DFT results

## ScGa2 [Cmcm]
MACE-MPA-0 (machine-learned potential) results
remark: doubtful: it relaxed to a cell whose proportions differ from the given one's by over 8%
V/N: 18.4 A^3/atom
measured: ScGa2 (Imma): volume 18.06 Å³/atom (diffraction)

## CrCo2Ni9 [P4/mmm]
GGA-PBEsol results
G_VRH: 110.8 GPa
VRH-averaged elastic modulus E: 286.2 GPa
elastic stiffness constant C11: 321.6 GPa
elastic stiffness constant C12: 186.9 GPa
elastic stiffness constant C13: 182.5 GPa
elastic stiffness constant C33: 318.9 GPa

## Ni5In3 [Cmmm]
GGA-PBEsol results
remark: without LO-TO splitting
highest phonon wavenumber at q = 0 (without LO–TO splitting): 241 cm^-1

## MnPtO3 [R-3]
LDA results
largest local spin magnetic moment μ_spin: 4.175 μ_B

## C6H6N2O2Te [P-1]
rVV10 results
electron effective mass: 2.11 m_e

## TaSi2C3 [P3m1], external pressure of 6 GPa
PBEsol+SOC results
calculated Eg: 0.00 eV

## AlBN2 [Aem2]
HSEsol results
calculated Eg: 3.38 eV

## BaCaHf2O6 [Amm2]
SevenNet-l3i5 (machine-learned potential) results
remark: without LO-TO splitting
highest phonon wavenumber at q = 0 (without LO–TO splitting): 760 cm^-1